We ran r2SCAN+rVV10 on Ta$_{2}$W$_{3}$Ge$_{2}$Si$_{8}$ (Fmm2, orthorhombic) and found that its formation enthalpy is -0.27 eV per atom.
When beta-Si3N4 (P63/m) is calculated with PW91 (remark: doubtful: it includes the strain energy of another functional's geometry), the formation enthalpy is -1.13 eV per atom. In the lab, Si3N4 (P63/m) shows a formation enthalpy of -828 kJ/mol (powder, 298.15 K, fluorine combustion calorimetry).
We ran PET-MAD-S 1.6 (machine-learned potential) on an atomically thin sheet of 1T-TiSe$_{2}$ (1-layer-thick film) (remark: doubtful: it includes the strain energy of another functional's geometry) and found that its formation enthalpy is -1.27 eV per atom.
We ran r²SCAN on Pt$_{5}$PdSi$_{3}$ (C2, monoclinic) (remark: doubtful: it includes the strain energy of another functional's geometry) and found that its formation enthalpy is -0.75 eV per atom.
When V$_{12}$CdHgGe$_{2}$ (Fm-3, cubic) is calculated with PBE, the formation enthalpy is -0.08 eV per atom.
We ran rev-vdW-DF2 on an atomically thin sheet of SnSO$_{4}$ (Pnma, orthorhombic) (1-layer-thick film) and found that its formation enthalpy is -1.40 eV per atom.
When Na$_{3}$Ba$_{2}$SrP$_{3}$ (Amm2, orthorhombic) is calculated with PBE+D3 (remark: doubtful: the cell isn't fully relaxed), the formation enthalpy is -0.85 eV per atom.
We ran LDA on ZnCdRh4O8 (F-43m) and found that its formation enthalpy is -1.31 eV per atom.